Simulation summary

tetragonal germanium oxide (#141); DFT (PBEsol); lowest optical phonon at the zone centre (negative if imaginary): 191.4 cm⁻¹; mean electronic relative permittivity: 4.037; long-wavelength refractive index (mean over directions): 2.009; birefringence (extraordinary less ordinary index): 0.012; vs experiment: GeO2 (P42/mnm): electronic permittivity = 4.4 (along c); GeO2 (hexagonal, P3121): size of the birefringence = 0.04; GeO2 (quartz, P3121): refractive index = 1.735
hexagonal Au2La (#191); PET-OMat-S (machine-learned potential); lowest optical phonon at the zone centre (negative if imaginary): 51.69 cm⁻¹
trigonal Al2GaPAs2 (#156), +1.5% [0001] uniaxial strain, lateral dimensions fixed; DFT (PBE); lowest optical phonon at the zone centre (negative if imaginary): 64.66 cm⁻¹
monoclinic AlGa2In3Sb6 (#5); PET-OMat-S (machine-learned potential); lowest optical phonon at the zone centre (negative if imaginary): 42.71 cm⁻¹
In3GaSe3S, sheet, +1.5% biaxial strain in its plane; r2SCAN meta-GGA; lowest optical phonon at the zone centre (negative if imaginary): 43.86 cm⁻¹
orthorhombic NbIr2RhO8 (#44); MACE-MPA-0 (machine-learned potential); lowest optical phonon at the zone centre (negative if imaginary): 34.46 cm⁻¹
MgAgAs-type SnAuSc, +3% axial strain in the [001] direction; DFT (PBEsol); lowest optical phonon at the zone centre (negative if imaginary): 155.3 cm⁻¹
orthorhombic Zn3Cd3S5Se (#25); PET-MAD-S 1.6 (machine-learned potential); lowest optical phonon at the zone centre (negative if imaginary): -118.8 cm⁻¹
hexagonal MoSSe (#187), under biaxial strain of -2% in the (0001) plane; DFT-LDA; lowest optical phonon at the zone centre (negative if imaginary): 33.41 cm⁻¹
orthorhombic AlFe2Y2Sb (#38); SevenNet-l3i5 (machine-learned potential); lowest optical phonon at the zone centre (negative if imaginary): 102.2 cm⁻¹
CdIn2 (Fm-3m); SevenNet-0 (machine-learned potential); lowest optical phonon at the zone centre (negative if imaginary): 72.06 cm⁻¹
trigonal IrOTe (#156); MACE-MPA-0 (machine-learned potential); lowest optical phonon at the zone centre (negative if imaginary): 115.0 cm⁻¹
tetragonal Sn2CdCa (#123); PET-OMat-S (machine-learned potential); lowest optical phonon at the zone centre (negative if imaginary): 47.67 cm⁻¹
perovskite potassium trifluoronickelate (#221), under biaxial strain of +1.6% in the (001) plane; DFT (PBEsol) (remark: doubtful); lowest optical phonon at the zone centre (negative if imaginary): 132.8 cm⁻¹
rhombohedral SnSiO4 (#166); rigid-ion Morse (force field); lowest optical phonon at the zone centre (negative if imaginary): 13.30 cm⁻¹
monoclinic Ge3TiO8 (#12), with the lattice vectors of Ge3SiO8; DFT (PBEsol); lowest optical phonon at the zone centre (negative if imaginary): 89.77 cm⁻¹; mean electronic relative permittivity: 4.915; long-wavelength refractive index (mean over directions): 2.217